Calculated properties

According to DFT-PBEsol, ordered Sr0.5Ba0.5Mg2Sb2 in No. 10 has a volume per atom of 31 Å^3/atom.
According to PET-OMat-S (machine-learned potential), Ga2InN2As in No. 156 has a volume per atom of 17 Å^3/atom.
At the PBE+D3(BJ) level, PtSnS4 in No. 10 ((100) in-plane biaxial strain of -0.5%) shows a volume per atom of 20 Å^3/atom.
Measurements on unstrained ZnV2O6 (C2) find a volume of 11.07 Å³/atom (diffraction). At the DFT-r2SCAN level, brannerite-type ZnV2O6 in C2/m (-2.4% biaxial strain in the (001) plane) shows a volume per atom of 11 Å^3/atom.
At the DFT-r2SCAN level, NbZr2Ta3N3 in No. 8 shows a volume per atom of 14 Å^3/atom.
At the DFT-PBEsol level, TiCoGe in P-62m (-0.8% biaxial strain in the (0001) plane) shows a volume per atom of 13 Å^3/atom.
Measurements on unstrained NaNO3 (R-3c) find a volume of 12.50 Å³/atom (diffraction). At the PBE+D3(BJ) level, nitratine (NaNO3) in R-3c (-0.75% biaxial strain in the (0001) plane) shows a volume per atom of 12 Å^3/atom.
When MgI2 (P-3m1) is measured, the volume is 34.18 Å³/atom (150 K, diffraction). According to vdW-DF-cx, MgI2 in No. 194 has a volume per atom of 42 Å^3/atom.
Measurements on HfN (Fm-3m) find a volume of 11.53 Å³/atom (diffraction). According to DFT-r2SCAN, delta-HfN has a volume per atom of 11 Å^3/atom.
At the PET-OMat-S (machine-learned potential) level, Cd2Pt2MnCr in No. 6 shows a volume per atom of 21 Å^3/atom.
At the DFT-PBE level, ordered NaTa0.5Nb0.5O3 in No. 123 shows a volume per atom of 13 Å^3/atom.
At the PBE+D3(BJ) level, ordered WS0.5Se1.5 in No. 164 shows a volume per atom of 19 Å^3/atom.
At the PET-OMAD-S (machine-learned potential) level, SnC in No. 186 shows a volume per atom of 16 Å^3/atom.
Experiment gives NiO (Fm-3m) a volume of 9.11 Å³/atom (diffraction). At the MACE-MPA-0 (machine-learned potential) level, NiO in P42/mmc shows a volume per atom of 11 Å^3/atom.
At the PET-OMat-S (machine-learned potential) level, B2 AlRh shows a volume per atom of 14 Å^3/atom.
At the SevenNet-l3i5 (machine-learned potential) level, Al2Nb5C3 in No. 166 shows a volume per atom of 14 Å^3/atom.